{"compound": "As2MgSn2", "system": "film, in (11-20) orientation,, about 8 Å thick (on the ordered crystal's own axes), with Pb for the outermost Sn", "method": "DFT (PBEsol)", "mean distance to the nearest neighbour [Å]": 2.696, "height between the outermost atoms [Å]": 6.433, "distance from a replaced site to the nearest atom of the rest of the film [Å]": 2.797}
{"compound": "CaSb2Zn2", "space_group": "Amm2, No. 38", "system": "(010) surface, 12.9 Å film", "method": "optPBE-vdW", "density of states within about 0.2 eV of the Fermi level [states/eV per atom]": 0.087}
{"compound": "AlGaSSe2", "space_group": "Cc, No. 9", "system": "neutral Al on the Ga site (Al_{Ga}), 30-atom cell", "method": "hybrid DFT (HSE06)", "computed widest gap near the Fermi level [eV]": 3.293, "computed gap between filled and empty levels [eV]": 3.293}
{"compound": "FeMn2V3", "space_group": "P4/mmm, No. 123", "system": "(101) surface, 10.8 Å film", "method": "DFT (r2SCAN)", "remark": "doubtful", "computed band gap [eV]": 0.00}
{"compound": "ilmenite-type Cl3MnNa", "system": "neutral missing Mn atom (v_{Mn}), 30-atom cell", "method": "DFT-LDA", "net spin moment of the cell [μB]": 23, "largest spin moment on one atom [μB]": 4.303}
{"compound": "CuTe8V4", "space_group": "F-43m, No. 216", "system": "(001) surface, 10.7 Å film", "method": "DFT (PBEsol)", "surface energy [J/m²]": 0.45}
{"compound": "CsScS2", "space_group": "P63/mmc", "system": "(11-20) surface, 7.7 Å film", "method": "PET-OMAD-S (machine-learned potential)", "surface energy [J/m²]": 0.41}
{"compound": "macedonite (O3PbTi)", "system": "As on the Ti site (As_{Ti}), 1 in 8", "method": "PET-OMat-S (machine-learned potential)", "substitution energy [eV]": 6.64}
{"compound": "CsMo3S3", "space_group": "P63/m, No. 176", "system": "(0001) surface, 4.4 Å film", "method": "r2SCAN+rVV10", "surface energy [J/m²]": 1.07}
{"compound": "Co2Si2Zr", "space_group": "I4/mmm, No. 139", "system": "Pd on the Co site (Pd_{Co}), 1 in 10", "method": "MACE-MPA-0 (machine-learned potential)", "substitution energy [eV]": 0.32}
{"compound": "F6MgTi", "space_group": "R-3, No. 148", "system": "Ga on the Ti site (Ga_{Ti}), 1 in 4", "method": "DFT (r2SCAN)", "substitution energy [eV]": 8.09}
{"compound": "Se6TaTiZr", "system": "Sn on the Ti site (Sn_{Ti}) in a sheet, 1 in 4", "method": "hybrid DFT (HSE06)", "computed widest gap near the Fermi level [eV]": 0.334, "computed gap between filled and empty levels [eV]": 0.000}
{"compound": "SrCa2Ir", "space_group": "Cmcm", "system": "neutral Ca-on-Sr antisite, 24-atom cell", "method": "hybrid DFT (HSE06)", "density of states within about 0.4 eV of the Fermi level [states/eV per atom]": 0.439}
{"compound": "Hf3CuGa3", "space_group": "C2/m", "method": "DFT (r2SCAN)", "formation energy [eV per atom]": -0.52}
{"compound": "HgKS", "space_group": "C2/m, No. 12", "system": "(001) surface, 21.3 Å film", "method": "optB88-vdW", "ionization potential [eV]": 3.37}
{"compound": "AcOCl", "space_group": "P4/nmm", "method": "hybrid DFT (HSE06)", "volume [Å³ per atom]": 21.4, "experiment": "volume 21.31 Å³/atom (diffraction)"}
{"compound": "C6FeN6Sn2", "space_group": "P-3, No. 147", "system": "2D slab, 1 layer", "method": "HSE06+D3", "computed band gap [eV]": 5.13}
{"compound": "YSc4Ir5", "space_group": "P4/mmm", "system": "(110) surface, 9.1 Å film", "method": "hybrid DFT (HSE06)", "remark": "doubtful: it includes the strain energy of another functional's geometry", "surface energy [J/m²]": 2.12}
{"compound": "ordered ZnSe0.5Te0.5", "space_group": "P3m1, No. 156", "system": "neutral Te on the Se site (Te_{Se}), 36-atom cell, from the pure elements", "method": "PET-OMat-S (machine-learned potential)", "formation energy [eV]": 0.40}
{"compound": "Ta2CSb2", "space_group": "R-3m", "method": "HSE06+D3(BJ)", "computed band gap [eV]": 0.00}
{"compound": "MgLaNO", "space_group": "Pca21", "method": "SevenNet-l3i5 (machine-learned potential)", "volume [Å³ per atom]": 16.0}
{"compound": "NiSi2Zr", "space_group": "Cmcm, No. 63", "system": "(001) surface, 9.6 Å film", "method": "HISS", "work function [eV]": 4.59}
{"compound": "HCoO2", "space_group": "R-3m", "system": "(11-20) surface, 11.4 Å film", "method": "HISS", "computed band gap [eV]": 3.49}
{"compound": "As2Ga2InSb", "space_group": "Cm, No. 8", "system": "(010) surface, 6.3 Å film", "method": "WC", "ionization potential [eV]": 4.86}